Computed values

r²SCAN+SOC gives AIS (P-4m2, #115) a volume per atom of 25 Å³/atom. When AgInS2 (R-3m) is measured, the volume is 19.76 Å³/atom (diffraction).
r²SCAN+rVV10 gives SrGe2Br6 (C2/m) a volume per atom of 32 Å³/atom.
PET-OMat-S (machine-learned potential) predicts that SnPb3S3Se (Cm) has a volume per atom of 27 Å³/atom.
HSE06 gives Nb<sub>2</sub>TaVC<sub>2</sub> (Cm, #8) a volume per atom of 13 Å³/atom.
PET-MAD-S 1.6 (machine-learned potential) predicts that Rb3CuI2 (Immm) has a volume per atom of 48 Å³/atom.
N12 predicts that HfCdGa2 (C2/m) has a volume per atom of 18 Å³/atom.
mBEEF gives Ca<sub>2</sub>SbPtN<sub>2</sub> (Pmmm, #47) a volume per atom of 19 Å³/atom.
HSEsol predicts that Y<sub>2</sub>NiZnSi<sub>2</sub> (Pmm2, #25) (at a pressure of 7.5 GPa) (remark: doubtful: the cell's symmetry or starting geometry may have kept it from a lower structure) has a volume per atom of 17 Å³/atom.
PBEsol gives wurtzite BAs (P63mc) a volume per atom of 14 Å³/atom. As measured, BAs (F-43m) has a volume of 13.63 Å³/atom (diffraction).
PBEsol gives PbSiC (Cm) a volume per atom of 22 Å³/atom.
LDA gives NaKBr<sub>2</sub> (Fm-3m, #225) a volume per atom of 25 Å³/atom.
PBEsol predicts that InMnSn (P4/nmm) has a volume per atom of 20 Å³/atom.
r2SCAN predicts that α-quartz GeO2 (P3121) (+1.6% uniaxial strain along [1-100]) has a volume per atom of 14 Å³/atom. Measurements on unstrained GeO2 (P3121) find a volume of 13.54 Å³/atom (298 K, diffraction).
r2SCAN gives silicon carbide (Imm2, #44) (ε<sub>biax</sub> = +2.25% in the (010) plane) a volume per atom of 11 Å³/atom. Measurements on unstrained SiC (24-layer polytype, R3m) find a volume of 10.37 Å³/atom (diffraction).
r2SCAN predicts that Mg<sub>3</sub>Zn<sub>2</sub>S<sub>5</sub> (R-3m, #166) has a volume per atom of 17 Å³/atom.
WC predicts that KInO<sub>2</sub> (P6<sub>3</sub>/mmc, #194) has a volume per atom of 14 Å³/atom.
SevenNet-l3i5 (machine-learned potential) predicts that SmIrPt (Imma, #74) has a volume per atom of 19 Å³/atom.
vdW-DF2 predicts that CsLuSe<sub>2</sub> (P-3m1, #164) has a volume per atom of 34 Å³/atom.
LDA gives cadmium silicon phosphide chalcopyrite (ε_[100] = +1%, uniaxial) a volume per atom of 20 Å³/atom.
r2SCAN predicts that Tl2HgSiSe4 (I-42m) (+1.5% biaxial strain in the (100) plane) has a volume per atom of 28 Å³/atom.
r2SCAN predicts that TaPt (Cmcm, #63) has a volume per atom of 17 Å³/atom.
PBEsol gives Nb<sub>2</sub>S<sub>5</sub> (C2/c, #15) a volume per atom of 20 Å³/atom.
r2SCAN predicts that MgSc<sub>3</sub>Ru<sub>2</sub> (P4/mmm, #123) has a volume per atom of 19 Å³/atom.
r2SCAN predicts that cubic titanium(IV) sulfide (Fd-3m, #227) has a volume per atom of 20 Å³/atom. Measurements on TiS2 (C2/m) find a volume of 39.12 Å³/atom (diffraction).
rVV10 gives LuScSe<sub>2</sub>BrCl (Pmm2, #25) a volume per atom of 28 Å³/atom.
PET-OMat-S (machine-learned potential) predicts that WMoSi<sub>2</sub>C<sub>4</sub> (P3m1, #156) has a volume per atom of 12 Å³/atom.
HSE06 gives ScInS2 (P63/mmc) (-4.5% biaxial strain in the (0001) plane) a volume per atom of 21 Å³/atom.
r²SCAN+D3(BJ)-ATM gives bismuth sodium titanate (R3, #146) a volume per atom of 12 Å³/atom.
r²SCAN+SOC predicts that LaIn<sub>2</sub>BiTe<sub>2</sub>S<sub>2</sub> (P2/m, #10) has a volume per atom of 32 Å³/atom.
PET-OMat-S (machine-learned potential) predicts that MgTlBiCl<sub>6</sub> (P312, #149) (ε<sub>biax</sub> = -2.4% in the (11-20) plane) has a volume per atom of 32 Å³/atom.
PET-OMat-S (machine-learned potential) predicts that WSnS<sub>2</sub>Te<sub>2</sub> (C2, #5) has a volume per atom of 40 Å³/atom.
r²SCAN+rVV10 predicts that germanium(II) oxide (Pmn2<sub>1</sub>, #31) has a volume per atom of 15 Å³/atom.